Zr2SiN in R-3m | LDA (remark: without LO-TO splitting) | highest zone-center phonon 545 cm-1
K2V2Br5Cl in Amm2, on the lattice of Rb2V2Br5Cl | r²SCAN (remark: without LO-TO splitting) | highest zone-center phonon 293 cm-1
SrCu₂SiTe₄ in I222 | PET-OMat-S (machine-learned potential) (remark: without LO-TO splitting) | highest zone-center phonon 339 cm-1
L12 Ni₃Sn in Pm-3m, biaxial ε∥ = -1.5%, (001) plane | HSE (remark: without LO-TO splitting) | highest zone-center phonon 269 cm-1
PbRuTeO₆ in P312, biaxial ε∥ = +2%, (0001) plane | SevenNet-0 (machine-learned potential) (remark: without LO-TO splitting) | highest zone-center phonon 555 cm-1
LaRh₂B₂O in I4/mmm, +4.5% shear deformation between [110] and [001] | GGA-PBEsol (remark: without LO-TO splitting) | highest zone-center phonon 664 cm-1
PbMg₂SeTe₂ in Cm | r²SCAN (remark: without LO-TO splitting) | highest zone-center phonon 292 cm-1
lithium gallium ditelluride in I4/mcm | HSE (remark: without LO-TO splitting) | highest zone-center phonon 237 cm-1 [expt.: LiGaTe2 (I-42d): highest zone-centre phonon 340 cm⁻¹ (Raman and infrared spectra)]